Simulation summary

| compound | space group | case | method | remark | volume [Å3/atom] | experimental value |
|---|---|---|---|---|---|---|
| lutetium niobium sulfide (LuNbS₄) | P2/c, monoclinic | - | r2SCAN+SOC | - | 21.1 | - |
| FeSi | Pm-3m | -1% biaxial strain in the (111) plane | rev-vdW-DF2 | - | 10.3 | - |
| KO8 | I4mm | - | HISS | - | 15.4 | - |
| Ir-Au compound Ir₃Au | R-3m, rhombohedral | biaxially strained by -1% in the (0001) plane | PBEsol | - | 14.6 | - |
| 3R-WS2 | R3m | -1.2% biaxial strain in the (0001) plane | GFN1-xTB (tight binding) | doubtful: it relaxed to a cell whose proportions differ from the given one's by over 8% | 16.6 | unstrained WS2 (R3m): volume 17.74 Å³/atom (diffraction) |
| TiMo₃Si₂C₆ | P3m1, trigonal | under uniaxial strain of -0.75% in the [0001] direction | MACE-MPA-0 (machine-learned potential) | - | 12.0 | - |
| NaC₂O₂ | C2/m, monoclinic | - | PBEsol | - | 12.9 | - |
| Pb5Si3 | Cm | - | PET-OMAD-S (machine-learned potential) | - | 32.3 | - |
| ordered Ni₂Ge₀.₅Si₀.₅ | P4/mmm, tetragonal | - | r2SCAN | - | 12.7 | - |
| CdZnSeTe | P3m1, trigonal | - | Stillinger-Weber (force field) | - | 27.9 | - |
| Mg-Zr-Au-Pd compound MgZrAuPd | F-43m, cubic | - | MS-PBEl | - | 18.0 | - |
| Al4P2AsSb | Pmm2 | at 1.5 GPa | r2SCAN | - | 22.7 | - |
| aluminum cadmium indium oxide (AlCdInO₄) | R3m, rhombohedral | - | r2SCAN | - | 12.3 | - |
| HfZrCN | P4/mmm, tetragonal | - | OFR2 | - | 12.1 | - |
| BaTeSe₂ | P4mm, tetragonal | biaxially strained by -1% in the (001) plane | PBEsol | - | 29.8 | - |
| GaAl₂PSb₂ | P3m1, trigonal | - | r2SCAN | - | 26.4 | - |